Calculated properties

compound  space group  system  theory  result  expt.
ordered MgHf0.5Ti0.5O3  #146  -  HISS  mh* (harmonic average over directions) 4.512 m_e; arithmetic mean of the Voigt and Reuss shear moduli 106.8 GPa; Young's modulus E in the Hill approximation 270.4 GPa; largest normal-mode wavenumber at the simulation cell's Brillouin-zone center 808.2 cm^-1; E_mix (ref. MgTiO3 and MgHfO3, both R3c) 14.62 meV per atom; Hill-averaged Poisson ratio 0.267  -
wurtzite GaP  #186  +2.4% biaxial strain in the (10-10) plane  DFT-HSE06  calculated minimum vertical band gap 2.135 eV  GaP (wurtzite, P63mc): band gap 2.13 eV (nanostructure, 4 K)
CaZn2GaAl  #5  -  DFT-r2SCAN  a-axis length 5.829 Å; lattice constant b 11.10 Å; length of lattice vector c 4.104 Å; density 4.710 g cm⁻³; mean nearest-neighbour distance 2.644 Å; mean interatomic distance between zinc and its 5 nearest neighbouring atoms 2.594 Å  -
1T-PtS2  P-3m1  +3% biaxial strain in the (10-10) plane  SevenNet-l3i5+D3(BJ) (machine-learned potential)  ΔE vs. the undeformed cell 10.70 meV per atom; avg. in-plane stress (+ = tension) 3.069 GPa  -
Ti2NbIn  #65  -  DFT-PBEsol  volume per atom 17.8 Å³ per atom  -
YScCu  #107  -  AM05  volume per atom 21.6 Å³ per atom  -
MoN  #194  at 3 GPa  DFT-r2SCAN  volumetric strain -0.795 %  -
BaGa4  I4/mmm  -  DFT-PBEsol  ρab (phonon-limited, 300 K) 16.97 μΩ·cm; 300 K lattice-scattering resistivity along c 31.99 μΩ·cm; dimensionless electron–phonon coupling λel-ph 0.414; 300 K electron mean free path 9.712 nm  -
wurtzite BP  P63mc  -  CAM-B3LYP  calculated minimum vertical band gap 6.628 eV  BP (F-43m): smallest direct gap 4.25 eV (film, photo- and electroreflectance)
PbGeSn2S3Se  #6  -  PET-OMat-S (machine-learned potential)  largest normal-mode wavenumber at the simulation cell's Brillouin-zone center 228.6 cm^-1; E_mix (ref. Pb2Sn2S3Se and Ge2Sn2S3Se, both Pm) 12.78 meV per atom  -
HfPtZn4  #191  -  OFR2  D(E) averaged from about 0.2 eV below to about 0.2 eV above EF 0.263 states/eV per atom  -
CrCuTe4  P2/m  +1.5% biaxial strain in the (100) plane  MACE-MPA-0 (machine-learned potential)  volume per atom 27.3 Å³ per atom  -
ordered BeS0.2Te0.8  #44  -  DFT-PBEsol  volume per atom 20.3 Å³ per atom  -
Al5C3N  #186  +3% biaxial strain in the (10-10) plane, other dimensions held  HSE12s  calculated VBM–CBM gap 1.42 eV  unstrained Al5C3N (alloy, P63/mmc): band gap 2.2 eV
B8 BaO  -  -2.4% uniaxial strain along [1-100]  SCAN  volume per atom 20.3 Å³ per atom  -
Hf3PtSe8  #164  -  MS-B86bl  calculated minimum vertical band gap 1.142 eV  -